## Zr₃As₄ in I4̄3d, -2.4% uniaxial strain along [001]
PBEsol results
atomic volume: 19 Å³/atom

## SnBa₆SiO₂ in P4/mmm
SG4 results
atomic volume: 30 Å³/atom

## B2 ZnLu, -0.8% biaxial strain in the (001) plane
rev-vdW-DF2 results
atomic volume: 21 Å³/atom
observed: unstrained ZnLu (Pm-3m): volume 21.27 Å³/atom (diffraction)

## MgZn5Se6 in P-62m
HSE06 results
atomic volume: 23 Å³/atom

## C₈H₁₂S₄ in P1̄
rVV10 results
atomic volume: 11 Å³/atom

## Ga₆NP₅ in P3m1, -0.5% biaxial strain in the (0001) plane
PBEsol results
atomic volume: 18 Å³/atom

## CoInMgCl₆ in P312
PBEsol results
atomic volume: 24 Å³/atom

## Ag₅La in F4̄3m
BEEF-vdW results
atomic volume: 22 Å³/atom

## Al₂IrCoBe₈ in P4̄m2, +0.5% uniaxial strain along [100]
PET-OMAD-S (machine-learned potential) results
atomic volume: 9 Å³/atom

## Pb₂In₆Ba in P4/mmm
r2SCAN+SOC results
atomic volume: 30 Å³/atom

## VNbLi₂S₄ in P6̄m2
PBEsol results
atomic volume: 15 Å³/atom

## Pb₂AgLaMg in I4̄m2
TPSS results
atomic volume: 27 Å³/atom

## B₂SbAs in Cm
PBEsol results
atomic volume: 16 Å³/atom

## MoTaSnS₆ in P3m1, at 1.5 GPa
rev-vdW-DF2 results
atomic volume: 19 Å³/atom

## C₇H₉NO₂S in P1, -0.75% biaxial strain in the (100) plane
rVV10 results
remark: doubtful: the cell isn't fully relaxed
atomic volume: 9 Å³/atom
observed: unstrained C7H9NO2S (P1): volume 10.14 Å³/atom (295 K, diffraction)

## Sc₃InSTe₅ in Cm
r2SCAN+rVV10 results
atomic volume: 30 Å³/atom

## LuSbO₄ in P2/c
PBEsol results
atomic volume: 12 Å³/atom

## Hf₃S₅Se in Cm
PET-MAD-S 1.6+D3(BJ) (machine-learned potential) results
atomic volume: 23 Å³/atom

## Pt₉GdMg₂ in R3̄m
OFR2 results
atomic volume: 17 Å³/atom

## lithium superoxide in Pa3̄, at 10 GPa
r²SCAN results
atomic volume: 8 Å³/atom
observed: LiO2 (Fm-3m) at ambient pressure: volume 8.59 Å³/atom (diffraction)

## VPSe in Immm
PBEsol results
atomic volume: 15 Å³/atom

## CoLaGe₃ in I4mm, -2% biaxial strain in the (001) plane
r²SCAN results
atomic volume: 18 Å³/atom
observed: unstrained CoLaGe3 (I4mm): volume 18.67 Å³/atom (diffraction)

## Pd₂RbCs₃H₄ in Amm2
PBEsol results
atomic volume: 25 Å³/atom

## Al₄Ga₃PdCa₂ in P4̄m2
PET-OMat-S (machine-learned potential) results
atomic volume: 20 Å³/atom

## Ru₂ScP₂ in I4/mmm
r²SCAN results
atomic volume: 15 Å³/atom

## GaIn₄AsSb₄ in Imm2, -1.6% biaxial strain in the (001) plane
PET-OMat-S (machine-learned potential) results
atomic volume: 33 Å³/atom

## C6H3Cl3 in C2/c, at 4 GPa
PET-OMAD-S+D3(BJ) (machine-learned potential) results
atomic volume: 11 Å³/atom

## InCd₂NaS₄ in Pmm2
SevenNet-l3i5 (machine-learned potential) results
atomic volume: 27 Å³/atom

## CBrN in P4/nmm
PET-OMAD-S+D3(BJ) (machine-learned potential) results
atomic volume: 21 Å³/atom

## AlInPAs in Pmn2₁
SCAN results
atomic volume: 24 Å³/atom

## indium bismuthide in P4/nmm, -1% uniaxial strain along [110]
r2SCAN-L results
atomic volume: 32 Å³/atom
observed: unstrained InBi (P4/nmm): volume 29.88 Å³/atom (diffraction)

## CsKZn2Bi2 in P-3m1
PBEsol results
atomic volume: 35 Å³/atom